DFT results

formula  symmetry  case  theory  remark  result  measured
Ba<sub>3</sub>Al<sub>4</sub>  Immm  -  DFT-r2SCAN  -  density of states N(E) averaged over approximately E<sub>F</sub> ± 0.2 eV 0.931 states/eV per atom  -
Zr<sub>4</sub>RhGe  I422  (1 0 0) facet, 13.1 Å thin film  DFT-HSE06  -  density of states N(E) averaged over approximately E<sub>F</sub> ± 0.2 eV 0.759 states/eV per atom  -
Hf<sub>2</sub>TeS<sub>3</sub>Cl<sub>4</sub>  Cm  -  r2SCAN+D3(BJ)  -  volume 24.3 Å3/atom  -
HfCrRuAl  F-43m  Ti dopant on a Cr site (TiCr), 1 in every 8 substituted  DFT-HSE06  doubtful: it includes the strain energy of another functional's geometry  ΔE<sub>sub</sub> 0.67 eV  -
Sc<sub>3</sub>SiS<sub>2</sub>  C2/m  Ti dopant on a Sc site (TiSc) (site 1 of 2), 1 in every 15 substituted  OFR2  doubtful: it includes the strain energy of another functional's geometry  ΔE<sub>sub</sub> 1.32 eV  -
Ti<sub>2</sub>GeO<sub>6</sub>  C2/c  (0 0 1) facet, 10.1 Å thin film  DFT-PBEsol  -  E<sub>surf</sub> 1.12 J m⁻²  -
KCNS  Pbcm  -  DFT-r2SCAN  -  a 6.693 Å; cell parameter along the b axis 6.658 Å; cell length c 7.500 Å; density 1.931 g/cm3; nearest-neighbor distance averaged over all atoms 1.737 Å; smallest interatomic separation 1.186 Å  a = 6.66, b = 6.635, c = 7.58 Å (diffraction, on the paper's own axes), density 1.886 g/cm³ (printed as relative density)
Ni<sub>2</sub>GeSi  P2<sub>1</sub>/m  (0 0 1) facet, 5.7 Å thin film  DFT (LDA)  -  vacuum work function 4.31 eV  -
MnCo<sub>3</sub>  P-6m2  -  DFT-PBEsol  doubtful  volume 10.2 Å3/atom  -
V<sub>2</sub>Ir<sub>3</sub>Zn  P4/mmm  Au dopant on a Zn site (Au<sub>Zn</sub>), 1 in every 4 substituted  DFT-r2SCAN  -  a 2.787 Å; cell length c 10.76 Å; avg. dopant–NN distance (12 neighbors) 2.774 Å; volume change per atom 1.963 %  -
La2Au4GaGe3  C222  Si substituting for Ge (4-fold site), 1 in 9  DFT-r2SCAN  -  ΔE<sub>sub</sub> -0.03 eV  -
ScAlCl6  R3  neutral Cl-on-Al antisite, 32-atom cell, from the pure elements  rev-vdW-DF2  -  formation energy 8.39 eV  -